CoC6O2N6H8 (C2/m): theory against experiment

Volume. Measurements give 10.98 Å³/atom (293 K, diffraction). Calculations give 10.36 Å³/atom with r2SCAN+rVV10.